* AlSc₂P₃ (P6̄m2): DFT-PBEsol average volume per atom 17.8 Å³ per atom
* wurtzite SiGe (P63mc), -1% uniaxial strain along [1-100]: PW91 average volume per atom 22.0 Å³ per atom
* Ta₂Ge (P3̄m1): DFT-PBEsol average volume per atom 17.8 Å³ per atom
* Cu₂CdMgO₄ (P4mm): rev-vdW-DF2 average volume per atom 13.3 Å³ per atom
* B1 lead(II) selenide, +2% biaxial strain parallel to (001): GFN1-xTB (tight binding) average volume per atom 27.0 Å³ per atom [lab value: unstrained PbSe (Fm-3m): volume = 28.67 Å³/atom (298 K, diffraction)]
* hcp Ag (P63/mmc): DFT-PBEsol average volume per atom 16.7 Å³ per atom [lab value: volume = 17.81 Å³/atom (diffraction)]
* hexagonal GST-147: rev-vdW-DF2 average volume per atom 31.6 Å³ per atom
* Pb3SnRu2O9 (P4/mmm), +3% biaxial strain in the (001) plane: DFT-PBEsol average volume per atom 13.2 Å³ per atom
* SnSi2GeO8 (P1): CHGNet 0.3.0+D3(BJ) (machine-learned potential) average volume per atom 14.1 Å³ per atom
* ordered InP₀.₅Sb₀.₅ (P3m1): DFT (r2SCAN) average volume per atom 30.2 Å³ per atom
* ordered AlP₀.₅As₀.₅ (R3m): SevenNet-l3i5 (machine-learned potential) average volume per atom 22.0 Å³ per atom
* ordered GaTe₀.₂₅Se₀.₇₅ (P3̄m1), ordered P3̄m1 structure with 0% unlike-atom pairs: PBE+D3(BJ) average volume per atom 25.9 Å³ per atom